Formula  Symmetry  Case  Method  Volume [Å³ per atom]  experimental value
SrCdGe  Pnma  -  r²SCAN+rVV10  25.2  -
TaCoAs2  P63/mmc  -  r2SCAN  15.4  -
Ca2SnSiTe6  C2/m  -  r2SCAN  33.7  -
Mg1 Ru1  C2  -  r2SCAN  15.9  -
Zn3InSi  P-3  no spin  r2SCAN  18.7  -
Pt3 Se2  P2_1/m  -  r²SCAN+rVV10  18.8  -
In2 O3 W1  P-1  -  r2SCAN  17.2  -
Ni1 Rh2 Sb3  P2_1/m  without spin polarization  r²SCAN+rVV10  18.3  -
Ge1 S1 Te1  I2_12_12_1  -  r²SCAN+rVV10  29.2  -
Cu2 Ni1 O3  P-1  -  r²SCAN+U  9.7  -
Ag2 In1 O6 Sb1  Fmmm  -  r²SCAN+rVV10  12.9  -
Ba1 Ca2 F4 H1 Mn1 P1  R3m  -  r2SCAN  16.5  -
Ag1 La1 O5 Sb2  P2_1  -  r²SCAN+rVV10  15.9  -
KTaO3  Pm-3m  -  PBEsol  12.7  volume = 12.69 Å³/atom (298 K, diffraction)
Al2 Mo1 O6  P4_2/mcm  -  r2SCAN  10.1  -
PdSi3  P21/m  -  r2SCAN  18.1  -